PuGa₂Al₂ [No. 139] | DFT (PBE) | highest magnetic moment on any atom: 5.19 μ_B | spontaneous magnetization: 0.00 T | modulus of the electron spin polarization P(EF): 0.0 % | ferromagnetic stabilization energy relative to the lowest competing magnetic order: -23 meV per magnetic atom
Tl₂CrBr₄ [No. 64] | r2SCAN+rVV10 (remark: the magnetic order is undecided) | highest magnetic moment on any atom: 3.56 μ_B | spontaneous magnetization: 0.21 T | ferromagnetic stabilization energy relative to the lowest competing magnetic order: 1 meV per magnetic atom
Tm₂Mn₂O₇ [No. 227] | r2SCAN+U (remark: 4f moments left out) | highest magnetic moment on any atom: 2.69 μ_B | spontaneous magnetization: 0.59 T | ferromagnetic stabilization energy relative to the lowest competing magnetic order: 7 meV per magnetic atom [experiment: saturation moment per atom = 0.8636 μB (powder, 5 K, magnetization versus field)]
Fe3UO6 [R-3] | r2SCAN+rVV10 (remark: the magnetic order is undecided) | highest magnetic moment on any atom: 3.74 μ_B | spontaneous magnetization: 1.16 T | ferromagnetic stabilization energy relative to the lowest competing magnetic order: 3 meV per magnetic atom
Co₄Pt [No. 62] | DFT (PBE) | highest magnetic moment on any atom: 1.80 μ_B | spontaneous magnetization: 1.40 T | modulus of the electron spin polarization P(EF): 62 % | ferromagnetic stabilization energy relative to the lowest competing magnetic order: 102 meV per magnetic atom
Na11HgMo4F22 [P1] | r2SCAN+U | highest magnetic moment on any atom: 1.94 μ_B | spontaneous magnetization: 0.00 T | ferromagnetic stabilization energy relative to the lowest competing magnetic order: -50 meV per magnetic atom
Fe(IO₃)₃ (iron(III) iodate) [No. 173] | r2SCAN meta-GGA | highest magnetic moment on any atom: 3.92 μ_B | spontaneous magnetization: 0.00 T | ferromagnetic stabilization energy relative to the lowest competing magnetic order: -11 meV per magnetic atom [experiment: ordered moment = 4.08 μB (for Fe, 1.6 K, neutron powder diffraction)]
Fe2MnGa [Cmcm] | r2SCAN meta-GGA | highest magnetic moment on any atom: 3.36 μ_B | spontaneous magnetization: 1.91 T | modulus of the electron spin polarization P(EF): 23 % | ferromagnetic stabilization energy relative to the lowest competing magnetic order: 41 meV per magnetic atom
Li₂CoSiO₄ (lithium cobalt silicate) [No. 82] | r2SCAN+U | highest magnetic moment on any atom: 2.49 μ_B | spontaneous magnetization: 0.00 T | ferromagnetic stabilization energy relative to the lowest competing magnetic order: -1 meV per magnetic atom
CaMnSn [No. 189] | r2SCAN meta-GGA | highest magnetic moment on any atom: 4.32 μ_B | spontaneous magnetization: 0.00 T | modulus of the electron spin polarization P(EF): 0.0 % | ferromagnetic stabilization energy relative to the lowest competing magnetic order: -116 meV per magnetic atom
Np₂Co₃Si [No. 194] | r2SCAN meta-GGA | highest magnetic moment on any atom: 2.63 μ_B | spontaneous magnetization: 0.00 T | modulus of the electron spin polarization P(EF): 0.0 % | ferromagnetic stabilization energy relative to the lowest competing magnetic order: -39 meV per magnetic atom
MnAu3 [I4/mmm] | DFT (PBE) | highest magnetic moment on any atom: 4.11 μ_B | spontaneous magnetization: 0.00 T | modulus of the electron spin polarization P(EF): 0.0 % | ferromagnetic stabilization energy relative to the lowest competing magnetic order: 0.0 meV per magnetic atom